Simulation summary

Within r2SCAN, chalcopyrite InAgS$_{2}$ is found to have a CBM effective mass of 0.13 m0. Within LDA, orthorhombic Na$_{4}$C$_{4}$P$_{3}$N [Pmm2] (remark: doubtful: it includes the strain energy of another functional's geometry) is found to have a relative energy vs. Fmm2 ordering of -20.48 meV/atom. rhombohedral AgPdLa$_{2}$O$_{6}$ [R$\bar{3}$] was studied in SOGGA, where its theoretical band gap equals 0.0 eV. BaLaO [P4/nmm] was studied in PBEsol (remark: doubtful: it relaxed to a cell whose proportions differ from the given one's by over 8%), where its average DOS within approximately ±0.2 eV of the Fermi level equals 1.509 states/eV per atom. Within LDA, cubic InPtNiRu [F$\bar{4}$3m] (remark: doubtful: it includes the strain energy of another functional's geometry) is found to have a heat of formation of 0.1 eV/atom. rhombohedral Bi$_{2}$Sr$_{3}$S$_{6}$ [R$\bar{3}$m] (keeping the Sr$_{3}$Bi$_{2}$Se$_{6}$ lattice) was studied in HSE06+D3 (remark: doubtful: a control may not isolate what it is meant to, or may not be quite as described), where its theoretical band gap equals 2.1 eV. Within PBEsol, orthorhombic Al$_{3}$N$_{2}$P [Cmc2$_{1}$] is found to have a theoretical minimum direct band gap of 2.474 eV. infinite-layer nickelate NiGdO$_{2}$ was studied in HSE06, where its magnetic moment per atom equals 2.0 Bohr magnetons per atom. Within MGGAC, orthorhombic ordered In$_{0.8}$Al$_{0.2}$P$_{0.8}$Sb$_{0.2}$ [Imm2] (P = 4 GPa) (remark: doubtful) is found to have an Im(ñ) at 589 nm of 0.075 and a n(193 nm) of 1.589. Within PBEsol+DMFT, tetragonal InCoZrMg [P4/nmm] is found to have a maximum long-time d-shell magnetic moment in the paramagnetic phase of 0.059 μB, a max. d-shell μ$_{inst}$ of 1.466 μB and a mass enhancement m*/m of 1.176. Within MACE-MPA-0 (machine-learned potential), rhombohedral Pb$_{2}$RuCaO$_{6}$ [R3] (R3-ordered, unlike-pair fraction 71%) is found to have a configurational energy relative to the ordered R$\bar{3}$ structure containing 57% unlike pairs of 51.10 meV/atom. Within RS-DDH, Li2Ba7Pb2P12O40 [P-1] is found to have a theoretical minimum direct band gap of 7.579 eV. Within HSE06, phenacite-type Zn$_{2}$GeO$_{4}$ (uniaxial strain ∥ [0001]: -2%) is found to have an average volume per atom of 13 Å3/atom. Experimentally, unstrained Zn2GeO4 (R-3) has a volume of 13.41 Å³/atom (diffraction). orthorhombic CuNaSe [Cmme] was studied in WC (remark: doubtful: it includes the strain energy of another functional's geometry), where its heat of formation equals -0.5 eV/atom. Within rVV10, C5H5FBrN [P21/m] (remark: doubtful) is found to have a harmonic average of the effective mass of holes over crystal directions of 2.329 m0. Within HSE06, orthorhombic TaNaLi$_{2}$Se$_{2}$S$_{2}$ [Fmm2] is found to have an average volume per atom of 25 Å3/atom. Within PBEsol, tetragonal CuIr$_{6}$Fe [P4/mmm] (remark: doubtful) is found to have a magnetocrystalline anisotropy energy (positive for an easy axis) of 0.044 meV/atom and a MCA energy density (+ easy axis, − easy plane) of 0.528 MJ/m³. Within PBEsol, orthorhombic ScLaO$_{2}$Se [Cmcm] is found to have a heat of formation of -3.1 eV/atom. monoclinic InAg$_{2}$Ni$_{3}$ [C2] (P = 5 GPa) was studied in LDA, where its theoretical band gap equals 0.0 eV. Within SevenNet-l3i5 (machine-learned potential), orthorhombic ordered MgS$_{0.25}$Se$_{0.5}$Te$_{0.25}$ [C222] (C222-ordered) is found to have a Hill shear modulus of 16.26 GPa, a Young's modulus (Voigt–Reuss–Hill average) of 43.12 GPa, a highest Gamma-point phonon wavenumber of the calculated cell of 335.6 cm⁻¹, a relative energy vs. P$\bar{4}$m2 ordering of -1.534 meV/atom, a Poisson's ratio from the Hill-averaged bulk and shear moduli of 0.326 and a longitudinal wave velocity of the polycrystalline aggregate of 4.487 km/s. tetragonal ordered Sn$_{0.75}$Si$_{0.25}$ [I$\bar{4}$2d] was studied in AM05, where its heat of formation equals 0.1 eV/atom. tetragonal CuAuPt$_{4}$Co$_{2}$ [P4mm] (-3% (110) biaxial strain) was studied in PBEsol, where its a equals 2.728 Å, its length of lattice vector c equals 14.51 Å, its crystal density equals 17.85 g/cc, its mean nearest-neighbour distance equals 2.548 Å, its minimum first-shell coordination distance d$_{min}$ of Au equals 2.728 Å and its maximum distance from Au to its first-shell neighbors equals 2.891 Å. Within MACE-MPA-0 (machine-learned potential), trigonal Cu$_{2}$Au$_{3}$ [P$\bar{3}$m1] is found to have an average volume per atom of 17 Å3/atom. BiSb3Se6 [C2/c] was studied in PBEsol, where its mean distance between the selenium site and the 6 closest atoms equals 2.955 Å. Within PET-OMat-S (machine-learned potential), hexagonal SnZr$_{2}$P [P6$_{3}$/mmc] (remark: without LO-TO splitting) is found to have a highest-frequency Γ mode without LO–TO splitting of 380 cm⁻¹. rhombohedral Pb$_{7}$S$_{3}$SeTe$_{3}$ [R3m] (-4.5% (10$\bar{1}$0) biaxial strain) was studied in SevenNet-0 (machine-learned potential), where its average volume per atom equals 30 Å3/atom. monoclinic ordered Zn$_{0.4}$Hg$_{0.6}$S$_{0.4}$Te$_{0.6}$ [Cm] was studied in HSE06, where its theoretical band gap equals 0.3 eV. Within PBEsol, tetragonal ordered Ni$_{3}$Sn$_{0.25}$Si$_{0.75}$ [P4/mmm] is found to have an elastic modulus C$_{33}$ of 326.1 GPa, an elastic modulus C$_{44}$ of 131.7 GPa, a Poisson's ratio from the Hill-averaged bulk and shear moduli of 0.296, a longitudinal wave velocity of the polycrystalline aggregate of 6.512 km/s, an aggregate shear-wave velocity V$_{S}$ of 3.505 km/s and a Debye temperature from elastic constants of 525.6 K. Within rev-vdW-DF2, rhombohedral MnSn$_{2}$Te$_{4}$ [R$\bar{3}$m] is found to have a magnetic moment per atom of 0.5 Bohr magnetons per atom. monoclinic Al$_{5}$NiWTi [P2] was studied in PBEsol, where its average volume per atom equals 14 Å3/atom. Within WC, Na2Nb2SeS5 [Cm] (on the lattice of Ag2Nb2SeS5) is found to have a theoretical band gap of 0.0 eV. Within rev-vdW-DF2, tetragonal TeOCl$_{4}$ [I4/m] is found to have an average volume per atom of 24 Å3/atom.